C4H6N3NaO6 (P21/c): theory against experiment

Volume: experiment: 10.50 Å³/atom (293 K, diffraction) | calculated: r2SCAN+rVV10 9.93 Å³/atom